Simulation summary

PBE+D3(BJ) run on HfTe3 (space group P21/m), sheet, 3 layers finished: average nearest-neighbor distance = 2.889 Å, height difference Δz between the highest and lowest atoms = 26.34 Å, avg. interlayer spacing = 9.818 Å
LDA run on Cs2RbAgF6 (space group Fm-3m) (remark: doubtful: the average over energy may be far from the value at the Fermi level itself, and can even change the other way) finished: DOS near EF (about ±0.4 eV) = 0.541 states/eV per atom
r2SCAN run on rock-salt CsBr (space group Fm-3m), (001)-oriented surface, d_slab = 10.8 Å (remark: doubtful: it includes the strain energy of another functional's geometry) finished: surface energy per unit area = 0.09 J m-2
HSE06@PBE run on WMoS4 (space group Pm), two-dimensional crystal, 3 monolayers finished: calculated smallest valence-to-conduction band gap at the same k-point = 2.081 eV [experiment: bulk WMoS4 (alloy, P63/mmc): smallest direct gap 1.92 eV (80 K, reflectance)]
r2SCAN run on hP12-WB2, Ta_{W}, 8.33% Ta doping finished: unit-cell parameter a = 3.016 Å, c-axis lattice parameter = 14.01 Å, average distance from the dopant site to its 10 nearest neighbors = 2.360 Å, per-atom volume change ΔV/V0 = 0.498 %
r2SCAN run on NiAs-type SnCu finished: DOS near EF (about ±0.2 eV) = 0.312 states/eV per atom, mean Fermi velocity ⟨vF⟩ = 11.95 10⁵ m/s
PBEsol run on In3Al6CN8 (space group P1), far pair (remark: doubtful) finished: net magnetic moment of the simulation cell (spin only) = 0.253 Bohr magnetons, largest atomic spin magnetic moment = 0.110 Bohr magnetons
LDA run on CdZrCSe (space group P3m1), (11-20)-oriented surface, d_slab = 6.0 Å finished: CBM depth below vacuum = 2.40 eV